Ge3Si (P-6m2, No. 187) by HSE06 hybrid DFT → theoretical smallest direct gap 0.957 eV
zinc-blende InP by HSE06@PBE → theoretical smallest direct gap 1.077 eV; vs experimental value: band gap = 1.34 eV (298 K)
BiSb3Se3Te3 (R3m, No. 160) by PET-OMat-S+D3(BJ) (machine-learned potential) → G_VRH 18.50 GPa, aggregate Young's modulus Y (VRH) 47.83 GPa
cesium manganese antimonide Cs6MnSb3 (P21/m, No. 11) by DFT (PBE) → mean atomic volume 46.8 Å3/atom
hafnium tantalum selenide HfTa3Se8 (I-42m, No. 121) by DFT (PBEsol) (remark: doubtful) → density of states N(E) averaged over approximately EF ± 0.4 eV 0.787 states/eV per atom
Mn3Ru3In2C2 (P4mm), +2.4% shear strain between [001] and [110] by DFT (PBEsol) → total magnetic moment per atom 0.70 Bohr magnetons per atom
NaIO2Br2 (Cmcm, No. 63) by SevenNet-0 (machine-learned potential) (remark: doubtful: it relaxed to a cell whose proportions differ from the given one's by over 8%) → minimum optical phonon frequency ω_min at the Γ point (imaginary modes negative) 33.18 cm⁻¹
SiSe2 (P-3m1, No. 164) by PBE+D3(BJ) → volumetric mass density 4.919 g/cm^3, nearest-neighbor distance averaged over all atoms 2.466 Å, lattice constant a 3.473 Å, cell parameter along the c axis 6.011 Å, d_min(Si–any atom) 2.466 Å; vs experimental value: SiSe2 (phase not stated): density = 3.665 g/cm³
Sc2HfGeO7 (Cmc21, No. 36), on the lattice of Sc2TiGeO7 by DFT (PBE) → theoretical smallest direct gap 3.116 eV
VSiC2 (P3m1, No. 156), spins ferromagnetic by DFT (PBE) → lattice constant a 3.122 Å, cell parameter along the c axis 5.276 Å, volumetric mass density 3.842 g/cm^3, nearest-neighbor distance averaged over all atoms 1.915 Å
scandium bismuth iron oxide ScBi2FeO6 (R3, No. 146), +2.4% uniaxial strain along [0001] by RPBE → maximum local spin moment 3.942 Bohr magnetons
Sn2GeSiO8 (Pm, No. 6), -1.5% biaxial strain in the (001) plane by DFT (PBEsol) → direction-averaged hole mass mh (harmonic mean) 1.779 m_e, E_strain 4.632 meV per atom, mean in-plane stress σ∥ (positive = tensile) -4.526 GPa
zirconium carbide ZrC (P63/mmc, No. 194) by WC (remark: doubtful: it includes the strain energy of another functional's geometry) → energy relative to the rock-salt phase 162.6 meV per atom
scandium gallium aluminum oxide Sc2GaAlO6 (R3, No. 146) by SevenNet-l3i5 (machine-learned potential) → heat of formation -2.93 eV per atom
MoSn2S3Se3 (P3m1, No. 156) by LAK (remark: doubtful: it includes the strain energy of another functional's geometry) → heat of formation -0.38 eV per atom
titanium niobium silicide TiNbSi4 (Amm2, No. 38) by r2SCAN meta-GGA → density of states N(E) averaged over approximately EF ± 0.2 eV 0.365 states/eV per atom
Li6CSe (P-6m2, No. 187), at 9 GPa by r2SCAN meta-GGA → mean atomic volume 11.1 Å3/atom
Mn-Co-Pt-Ni compound MnCoPtNi (Pmmm, No. 47) by PET-OMat-S (machine-learned potential) → mean atomic volume 12.5 Å3/atom
VW2N3 (Amm2), +6.75% shear strain between [010] and [100] by DFT (PBEsol) → density of states N(E) averaged over approximately EF ± 0.2 eV 0.497 states/eV per atom
scandium oxide Sc2O3 (R-3c, No. 167), at 4 GPa by r2SCAN meta-GGA → direction-averaged hole mass mh (harmonic mean) 1.348 m_e
4H-Si by GFN1-xTB (tight binding) → single-crystal elastic constant C44 37.88 GPa, Voigt-Reuss-Hill Poisson ratio ν_VRH 0.268, Vickers hardness HV from an empirical formula 6.914 GPa, longitudinal sound velocity vl (polycrystalline) 8.256 km s⁻¹, polycrystalline shear wave velocity 4.648 km s⁻¹, θD from elastic constants 549.4 K; vs experimental value: Si (Fd-3m): Poisson's ratio = 0.22 (298 K), Vickers hardness = 12 GPa, transverse speed of sound = 5.34 km/s; Si (diamond structure, Fd-3m): longitudinal speed of sound = 8433 m/s; Si (diamond, Fd-3m): Debye temperature = 645 K (300 K)
Cd4Hg2SeSTe4 (C2, No. 5) by HSE06 hybrid DFT → theoretical VBM–CBM gap 0.84 eV
silver copper mercury iodide AgCuHgI4 (P222, No. 16) by DFT (PBE) → lattice constant a 6.276 Å, cell length b 6.421 Å, cell parameter along the c axis 6.537 Å, volumetric mass density 5.545 g/cm^3, nearest-neighbor distance averaged over all atoms 2.703 Å, shortest center-to-vertex distance in the Ag coordination polyhedron 2.860 Å
potassium scandium zirconium oxide KScZr2O6 (Amm2, No. 38) by r2SCAN+rVV10 (remark: doubtful: it includes the strain energy of another functional's geometry) → heat of formation -3.39 eV per atom